How well do first-principles methods describe Ca10Pt7Si3 (P63/mcm)?

Volume. Measurements give 23.04 Å³/atom (293 K, diffraction). Calculations give 22.98 Å³/atom with r²SCAN.